Calculated properties

crystal  symmetry  system  functional  remark  volume per atom [A^3/atom]  measured
orthorhombic OTi2Zr  Imma  -  PBEsol  doubtful: the cells may differ in a second way, such as a distortion that only some of them made, so their differences needn't come from the stated change  14.5  OTi2Zr (Cmmm): volume 15.04 Å³/atom (diffraction)
cubic AgCu4Y  F-43m  -  WC  -  14.6  -
MgZrO3  R-3  -  r2SCAN  -  11.6  -
tetragonal AlCuMg2Se4  I-42m  +1.5% biaxial strain in the (100) plane  PET-OMAD-S (machine-learned potential)  -  23.8  -